r²SCAN run on Zr3NiGe2Si2 in Pmm2, No. 25, at p = 15 GPa finished: volume = 15.6 Å³/atom
PBEsol run on BaSr2FeO5 in Immm, No. 71, ferromagnetic (remark: doubtful: the k-mesh, or the interpolation on it, may be too coarse) finished: net magnetic moment = 0.31 μB/atom
r²SCAN run on Cu2SiTe3 in Imm2, No. 44, at p = 2 GPa finished: elastic Debye temperature = 248.4 K
SevenNet-0 (machine-learned potential) run on FeCoB2 in Amm2, No. 38 finished: shear modulus (Hill average) = 92.91 GPa, Young's modulus (Hill average) = 250.6 GPa, Poisson's ratio (Hill average) = 0.348, longitudinal speed of sound in a polycrystal = 7.444 km/s, transverse speed of sound in a polycrystal = 3.591 km/s, elastic Debye temperature = 604.4 K
r²SCAN run on CrTiSiC3 in P3m1, No. 156 finished: density of states within about 0.2 eV of the Fermi level = 0.199 states/eV per atom, spin polarisation near the Fermi level = 92.38 %, shear modulus (Hill average) = 44.43 GPa, Young's modulus (Hill average) = 123.6 GPa, elastic constant C11 = 339.7 GPa, elastic constant C12 = 131.0 GPa
SOGGA11-X run on Cu2SnP2 in I-42d, No. 122 finished: calculated smallest direct gap = 1.038 eV
GAM run on VMnCoPt in Pmmm, No. 47 (remark: doubtful: it includes the strain energy of another functional's geometry) finished: formation energy = -0.15 eV/atom
optB86b-vdW+SOC run on CoTiCl6 in R-3, No. 148 finished: calculated band gap = 0.21 eV
HSE06+D3 run on CO2 in P42/mnm finished: calculated band gap = 8.32 eV
r²SCAN run on Zn4Sn3SiP8 in C2, No. 5, biaxial ε_∥ = +2.4%, (001) plane finished: hole mass (harmonic mean over directions) = 0.209 m_e, energy relative to the unstrained cell = 12.52 meV/atom, mean in-plane stress, positive in tension = 3.803 GPa
r²SCAN+D3(BJ) run on C10H18 in P2_1/c, No. 14, at p = 1 GPa finished: volume = 6.7 Å³/atom; vs observed: C10H18 (P21/c) at ambient pressure: volume = 8.67 Å³/atom (150 K, diffraction)
r²SCAN-L run on Sc4SbS3 in Pmm2 (remark: doubtful: it includes the strain energy of another functional's geometry) finished: formation energy = -1.68 eV/atom
HSE06 run on Ta3TiMn8W4 in Pm-3m, No. 221 finished: calculated band gap = 0.00 eV
mTASK run on N2O in Pnma, No. 62 (remark: doubtful) finished: hole mass (harmonic mean over directions) = 4.182 m_e
HSE06 run on ZnSiP2 in Pna2_1, No. 33, -1.5% uniaxial deformation along [100] finished: longest distance from Si to its first shell of neighbours = 2.262 Å, mean transverse strain = 0.337 %
PBEsol run on RbCrSe2 in R-3m, No. 166 finished: bulk modulus = 49 GPa
PBEsol run on LaAu2CdGa2 in P-3m1, +3% uniaxial strain along [0001] finished: density of states within about 0.2 eV of the Fermi level = 0.495 states/eV per atom, uniaxial stress, positive in tension = 1.854 GPa
r²SCAN run on PdTe in F-43m finished: density of states within about 0.2 eV of the Fermi level = 0.793 states/eV per atom, shear modulus (Hill average) = 3.41 GPa, Young's modulus (Hill average) = 10.07 GPa, energy relative to the P63/mmc structure = 188.3 meV/atom, Poisson's ratio (Hill average) = 0.478, longitudinal speed of sound in a polycrystal = 3.338 km/s
PBEsol run on Pu4CeCo3 in I4/mcm (remark: doubtful) finished: net magnetic moment = 2.49 μB/atom
PBEsol run on RuCoNi in P3m1, No. 156 finished: density of states within about 0.2 eV of the Fermi level = 1.183 states/eV per atom, spin polarisation near the Fermi level = -35.80 %, largest spin moment on one atom = 1.833 μB
r²SCAN run on Hf3Co2Zr2Si5 in Pmm2, No. 25, cell parameters taken from Hf3Co2Pt2Si5 finished: mean distance to the nearest neighbour = 2.388 Å, mean distance from the Zr site to its 8 nearest neighbours = 2.669 Å
RS-DDH run on MgCd5Te6 in C222, No. 21 finished: calculated smallest direct gap = 1.681 eV
PBEsol run on K2SiBr6 in I4/m, No. 87 finished: formation energy = -1.32 eV/atom
LMBJ run on Na3TeF in Pm-3m, No. 221, biaxial ε_∥ = +0.5%, (001) plane (remark: doubtful) finished: hole mass (harmonic mean over directions) = 1.148 m_e